{"compound": "monoclinic Sr₂RuNbO₆", "space_group": "C2/m", "system": "+2% uniaxial strain along [010]", "method": "PBEsol", "lattice parameter along the a axis [Å]": 9.634, "unit-cell parameter b [Å]": 5.690, "cell parameter along the c axis [Å]": 5.559, "density ρ [g/cc]": 6.203, "mean nearest-neighbour distance [Å]": 2.101, "shortest Nb–neighbor distance in the first coordination shell [Å]": 1.969}
{"compound": "SiS2-type BeI₂", "system": "+0.8% uniaxial strain along [001]", "experimental value": "BeI2 (Ibam): a = 6.025, b = 11.316, c = 6.035 Å (diffraction, on the paper's own axes); unstrained BeI2 (orthorhombic, Ibam): density 4.325 g/cm³ (298 K)", "method": "PBE+D3(BJ)", "lattice parameter along the a axis [Å]": 5.945, "unit-cell parameter b [Å]": 11.23, "cell parameter along the c axis [Å]": 6.024, "density ρ [g/cc]": 4.340, "mean nearest-neighbour distance [Å]": 2.420, "shortest I–neighbor distance in the first coordination shell [Å]": 2.420}
{"compound": "rhombohedral ordered In₀.₇₅Al₀.₂₅As₀.₇₅Sb₀.₂₅", "space_group": "R3m", "method": "PBEsol", "lattice parameter along the a axis [Å]": 4.306, "cell parameter along the c axis [Å]": 42.45, "density ρ [g/cc]": 5.246, "mean nearest-neighbour distance [Å]": 2.620}
{"compound": "LuAuGe", "space_group": "P63mc", "experimental value": "a = 4.377, c = 7.117 Å (single crystal, 295 K, single-crystal X-ray diffraction)", "method": "PBE", "lattice parameter along the a axis [Å]": 4.448, "cell parameter along the c axis [Å]": 7.170, "density ρ [g/cc]": 12.02, "mean nearest-neighbour distance [Å]": 2.751, "shortest Au–neighbor distance in the first coordination shell [Å]": 2.654, "maximum distance from Au to its first-shell neighbors [Å]": 2.946}
{"compound": "wurtzite GaAs", "space_group": "P6₃mc", "system": "-0.8% uniaxial strain along [1-100]", "experimental value": "unstrained GaAs (P63mc): a = 3.989, c = 6.564 Å (powder); unstrained GaAs (cubic, F-43m): density 5.3 g/cm³ (single crystal)", "method": "PBEsol", "lattice parameter along the a axis [Å]": 3.989, "cell parameter along the c axis [Å]": 6.617, "density ρ [g/cc]": 5.240, "mean nearest-neighbour distance [Å]": 2.452, "shortest As–neighbor distance in the first coordination shell [Å]": 2.452, "maximum distance from As to its first-shell neighbors [Å]": 2.471}
{"compound": "monoclinic SnSSe", "space_group": "P2/m", "method": "PBE+D3(BJ)", "lattice parameter along the a axis [Å]": 5.929, "unit-cell parameter b [Å]": 3.757, "cell parameter along the c axis [Å]": 6.490, "density ρ [g/cc]": 5.277, "mean nearest-neighbour distance [Å]": 2.638, "lattice parameter β (conventional cell) [degrees]": 90.63}
{"compound": "orthorhombic RuMo₃Si₈", "space_group": "Cmmm", "system": "+2% uniaxial strain along [010]", "method": "PBEsol", "lattice parameter along the a axis [Å]": 6.807, "unit-cell parameter b [Å]": 15.10, "cell parameter along the c axis [Å]": 3.516, "density ρ [g/cc]": 5.638, "mean nearest-neighbour distance [Å]": 2.479, "shortest Si–neighbor distance in the first coordination shell [Å]": 2.442}
{"compound": "tetragonal KLaRuO₄", "space_group": "I4mm", "system": "+1.5% biaxial strain in the (001) plane", "method": "PBEsol", "lattice parameter along the a axis [Å]": 3.912, "cell parameter along the c axis [Å]": 12.39, "density ρ [g/cc]": 6.011, "mean nearest-neighbour distance [Å]": 2.091, "shortest K–neighbor distance in the first coordination shell [Å]": 2.446, "maximum distance from K to its first-shell neighbors [Å]": 2.784}
{"compound": "monoclinic ordered Ga₀.₂₅Al₀.₇₅N", "space_group": "C2/m", "system": "+1% biaxial strain in the (001) plane", "method": "PBEsol", "lattice parameter along the a axis [Å]": 10.40, "unit-cell parameter b [Å]": 3.336, "cell parameter along the c axis [Å]": 10.29, "density ρ [g/cc]": 4.185, "mean nearest-neighbour distance [Å]": 1.907, "shortest Ga–neighbor distance in the first coordination shell [Å]": 1.926}
{"compound": "orthorhombic Ta₂NbGe₆", "space_group": "C222", "system": "+3% biaxial strain in the (010) plane", "method": "PBEsol", "lattice parameter along the a axis [Å]": 5.085, "unit-cell parameter b [Å]": 8.439, "cell parameter along the c axis [Å]": 6.955, "density ρ [g/cc]": 9.910, "mean nearest-neighbour distance [Å]": 2.721, "shortest Ta–neighbor distance in the first coordination shell [Å]": 2.731}
{"compound": "monoclinic Mg₄PdZn", "space_group": "C2/m", "system": "+0.5% uniaxial strain along [010]", "method": "PBE", "lattice parameter along the a axis [Å]": 10.64, "unit-cell parameter b [Å]": 3.338, "cell parameter along the c axis [Å]": 6.655, "density ρ [g/cc]": 3.982, "mean nearest-neighbour distance [Å]": 2.772, "shortest Pd–neighbor distance in the first coordination shell [Å]": 2.755}
{"compound": "trigonal Hf₃Ta₂S₆Se₄", "space_group": "P3m1", "system": "+1.2% biaxial strain in the (0001) plane", "method": "PBE+D3(BJ)", "lattice parameter along the a axis [Å]": 3.586, "cell parameter along the c axis [Å]": 29.26, "density ρ [g/cc]": 7.163, "mean nearest-neighbour distance [Å]": 2.554, "shortest S–neighbor distance in the first coordination shell [Å]": 2.505, "maximum distance from S to its first-shell neighbors [Å]": 2.524}
{"compound": "monoclinic ordered PbS₀.₅Se₀.₂₅Te₀.₂₅", "space_group": "P2/m", "system": "-0.5% biaxial strain in the (001) plane", "method": "PBE", "lattice parameter along the a axis [Å]": 7.555, "unit-cell parameter b [Å]": 4.363, "cell parameter along the c axis [Å]": 7.630, "density ρ [g/cc]": 7.692, "mean nearest-neighbour distance [Å]": 3.045, "shortest Pb–neighbor distance in the first coordination shell [Å]": 2.992}
{"compound": "tetragonal SrPbTi₂O₆", "space_group": "I-42m", "system": "+2.25% biaxial strain in the (110) plane", "method": "PBE", "lattice parameter along the a axis [Å]": 5.608, "cell parameter along the c axis [Å]": 8.105, "density ρ [g/cc]": 6.343, "mean nearest-neighbour distance [Å]": 2.128, "shortest Ti–neighbor distance in the first coordination shell [Å]": 1.953, "maximum distance from Ti to its first-shell neighbors [Å]": 2.035}
{"compound": "rhombohedral Ba₃Cr₄O₉", "space_group": "R-3", "method": "PBE+U", "lattice parameter along the a axis [Å]": 5.647, "cell parameter along the c axis [Å]": 23.14}
{"compound": "hexagonal WReSe₄", "space_group": "P-6m2", "method": "rev-vdW-DF2", "lattice parameter along the a axis [Å]": 3.296, "cell parameter along the c axis [Å]": 12.97, "density ρ [g/cc]": 9.334, "mean nearest-neighbour distance [Å]": 2.540}
{"compound": "rhombohedral Ba₄CrMo₂O₁₂", "space_group": "R-3m", "method": "PBE+U", "lattice parameter along the a axis [Å]": 5.724, "cell parameter along the c axis [Å]": 28.00}
{"compound": "monoclinic MnCl₂", "space_group": "C2/m", "system": "+1.2% biaxial strain in the (001) plane", "experimental value": "unstrained MnCl2 (hexagonal, R-3m): density 2.98 g/cm³ (298 K)", "method": "rev-vdW-DF2", "lattice parameter along the a axis [Å]": 6.382, "unit-cell parameter b [Å]": 3.693, "cell parameter along the c axis [Å]": 6.129, "density ρ [g/cc]": 3.086, "mean nearest-neighbour distance [Å]": 2.532, "shortest Cl–neighbor distance in the first coordination shell [Å]": 2.532}
{"compound": "rhombohedral CdAuAlO₄", "space_group": "R3m", "method": "PBEsol", "lattice parameter along the a axis [Å]": 3.376, "cell parameter along the c axis [Å]": 26.31, "density ρ [g/cc]": 7.679, "mean nearest-neighbour distance [Å]": 2.005}
{"compound": "CdIn2O4", "space_group": "Imma", "system": "+0.75% biaxial strain in the (001) plane", "experimental value": "unstrained CdIn2O4 (spinel, Fd-3m): density 6.92 g/cm³ (powder)", "method": "PBEsol", "lattice parameter along the a axis [Å]": 6.424, "unit-cell parameter b [Å]": 6.625, "cell parameter along the c axis [Å]": 9.141, "density ρ [g/cc]": 6.932, "mean nearest-neighbour distance [Å]": 2.124, "shortest Cd–neighbor distance in the first coordination shell [Å]": 2.280}
{"compound": "Pt2PdNiSi4", "space_group": "Pm", "system": "+1.5% biaxial strain in the (001) plane", "method": "PBEsol", "lattice parameter along the a axis [Å]": 5.531, "unit-cell parameter b [Å]": 3.563, "cell parameter along the c axis [Å]": 5.813, "density ρ [g/cc]": 9.676, "mean nearest-neighbour distance [Å]": 2.378, "shortest Pd–neighbor distance in the first coordination shell [Å]": 2.418}
{"compound": "cubic Sr₂HfFeO₆", "space_group": "Fm-3m", "system": "spins ferromagnetic", "method": "PBE", "lattice parameter along the a axis [Å]": 7.908, "density ρ [g/cc]": 6.791, "mean nearest-neighbour distance [Å]": 2.091}
{"compound": "monoclinic ordered Ga₀.₈₇₅Al₀.₁₂₅As", "space_group": "Cm", "method": "PBE", "lattice parameter along the a axis [Å]": 14.12, "unit-cell parameter b [Å]": 8.151, "cell parameter along the c axis [Å]": 7.058, "density ρ [g/cc]": 4.833, "mean nearest-neighbour distance [Å]": 2.493, "lattice parameter β (conventional cell) [degrees]": 109.5}
{"compound": "rhombohedral Ni₃Ag₃In₂", "space_group": "R3m", "system": "at 3 GPa", "method": "r2SCAN", "lattice parameter along the a axis [Å]": 4.392, "cell parameter along the c axis [Å]": 21.74, "density ρ [g/cc]": 10.00, "mean nearest-neighbour distance [Å]": 2.582, "average Ag-site bond length (8 nearest neighbors) [Å]": 2.743}
{"compound": "trigonal ordered Sn₀.₅Ge₀.₅", "space_group": "P3m1", "method": "r2SCAN", "lattice parameter along the a axis [Å]": 4.317, "cell parameter along the c axis [Å]": 14.32, "density ρ [g/cc]": 5.497, "mean nearest-neighbour distance [Å]": 2.603, "shortest Ge–neighbor distance in the first coordination shell [Å]": 2.490, "maximum distance from Ge to its first-shell neighbors [Å]": 2.658}
{"compound": "monoclinic TiHf₂NbC₄", "space_group": "C2/m", "system": "-1.6% biaxial strain in the (100) plane", "method": "r2SCAN", "lattice parameter along the a axis [Å]": 10.70, "unit-cell parameter b [Å]": 3.149, "cell parameter along the c axis [Å]": 5.449, "density ρ [g/cc]": 10.02, "mean nearest-neighbour distance [Å]": 2.221, "shortest Hf–neighbor distance in the first coordination shell [Å]": 2.260}
{"compound": "rhombohedral In₂CTe", "space_group": "R-3m", "system": "at 1 GPa", "method": "PBE", "lattice parameter along the a axis [Å]": 3.676, "cell parameter along the c axis [Å]": 21.17, "density ρ [g/cc]": 7.423, "mean nearest-neighbour distance [Å]": 2.617, "shortest In–neighbor distance in the first coordination shell [Å]": 2.441, "maximum distance from In to its first-shell neighbors [Å]": 2.441}
{"compound": "tetragonal PbHgSeTe", "space_group": "P4/mmm", "system": "at 2 GPa", "method": "PBEsol", "lattice parameter along the a axis [Å]": 4.319, "cell parameter along the c axis [Å]": 5.849, "density ρ [g/cc]": 9.350, "mean nearest-neighbour distance [Å]": 2.924, "shortest Hg–neighbor distance in the first coordination shell [Å]": 2.924, "maximum distance from Hg to its first-shell neighbors [Å]": 3.054}
{"compound": "trigonal InAsO₄", "space_group": "P3₁21", "system": "+2.4% biaxial strain in the (0001) plane", "method": "PBEsol", "lattice parameter along the a axis [Å]": 5.177, "cell parameter along the c axis [Å]": 12.04, "density ρ [g/cc]": 4.524, "mean nearest-neighbour distance [Å]": 1.773, "shortest O–neighbor distance in the first coordination shell [Å]": 1.720, "maximum distance from O to its first-shell neighbors [Å]": 1.720}
{"compound": "monoclinic V₃Mn₃Sn₂", "space_group": "Pm", "system": "at 7.5 GPa", "method": "PBEsol", "lattice parameter along the a axis [Å]": 5.209, "unit-cell parameter b [Å]": 4.204, "cell parameter along the c axis [Å]": 5.303, "density ρ [g/cc]": 8.629, "mean nearest-neighbour distance [Å]": 2.403, "shortest V–neighbor distance in the first coordination shell [Å]": 2.267}
{"compound": "GdNi2In7", "space_group": "I4/mmm", "method": "PBE+U", "lattice parameter along the a axis [Å]": 4.524, "cell parameter along the c axis [Å]": 21.68}
{"compound": "ZnLa2P2Te", "space_group": "P-6m2", "system": "+0.75% biaxial strain in the (0001) plane", "method": "PBE", "lattice parameter along the a axis [Å]": 4.630, "cell parameter along the c axis [Å]": 10.97, "density ρ [g/cc]": 4.344, "mean nearest-neighbour distance [Å]": 2.645, "shortest P–neighbor distance in the first coordination shell [Å]": 2.215, "maximum distance from P to its first-shell neighbors [Å]": 2.215}